DFT results

ScHfFe2Al4 (Pm) by DFT-r2SCAN -> intraband plasma frequency 2.01 eV, Fermi velocity vF (rms) 2.20 ×10⁵ m/s, resistivity–mean free path product (ρλ) 29.6 ×10⁻¹⁶ Ω m², min. plasma freq. 1.45 eV, ħω_p (max) 2.38 eV, best-axis ρλ 23.9 ×10⁻¹⁶ Ω m²
Sn2Pt2VSc (Pmn21) by DFT-r2SCAN -> average net Bader charge per Sc atom 1.64 e, average net Bader charge per V atom 1.25 e, average net Bader charge per Pt atom -1.79 e, average net Bader charge per Sn atom 0.34 e
Hf4CN3 (R-3m) by DFT-r2SCAN -> average net Bader charge per Hf atom 2.05 e, average net Bader charge per C atom -2.23 e, average net Bader charge per N atom -1.99 e
C15H19AgBrN3O (P-1) by r2SCAN+rVV10 shifted to the HSE06 gap -> principal refractive index at 589 nm (44° from a) 1.73, n(589 nm) at 41° from c 1.77, n (λ = 589 nm, E at 46° to b) 1.82
PaHBr2 (R3m) by r2SCAN+rVV10 -> real permittivity ε′ at 633 nm 2.5, dielectric loss factor ε″ at 633 nm wavelength 1.2
InZr3N (C2/m) by DFT-r2SCAN -> shortest Zr–N distance 2.22 angstrom, closest In–In contact distance 3.15 angstrom
HfBa2Te2S2 (I4/mmm) by DFT-HSE06 -> calculated energy gap 0.81 eV
Y6NiIn2 (P-62m) by DFT-r2SCAN -> V/N 27.8 Å^3/atom
Pd8Si2Te (C2/m) by DFT-r2SCAN -> bulk modulus 150 GPa
SnRuSc2 (P4/mmm) by DFT-r2SCAN -> Sc 3d projected DOS at the Fermi level (states/eV per Sc atom) 0.21, Ru 4d projected DOS at the Fermi level (states/eV per Ru atom) 0.24, Sn 5s projected DOS at the Fermi level (states/eV per Sn atom) 0.081, Sn 5p projected DOS at the Fermi level (states/eV per Sn atom) 0.29
RhPd2Sb (P4/mmm) by DFT-r2SCAN -> Im ε_inter at ħω = 0.5 eV 43, Im ε_inter at ħω = 0.75 eV 40, Im ε_inter at ħω = 1 eV 57, Im ε_inter at ħω = 1.25 eV 46, Im ε_inter at ħω = 1.5 eV 39, Im ε_inter at ħω = 2 eV 31
CsSmSe4 (P4/nbm) by r2SCAN+rVV10 shifted to the HSE06 gap -> real part of the refractive index at 589 nm with the electric field perpendicular to c 3.02, RI at 589 nm (along c) 2.38
LuCu5 (F-43m) by DFT-r2SCAN -> ΔHf -0.19 eV atom⁻¹; vs experiment: formation enthalpy = -0.195 eV per atom (give or take 0.02, by direct synthesis calorimetry)
Al3NiSr (Pnma) by DFT-r2SCAN -> Im ε_inter at ħω = 3 eV 16, Im ε_inter at ħω = 5 eV 6.7
Cu3MoZr4 (P4/mmm) by DFT-r2SCAN -> ΔHf -0.10 eV atom⁻¹
Ga2Au2ZrCa (P-6m2) by DFT-r2SCAN -> mean interband ε″ (800–2500 nm) 15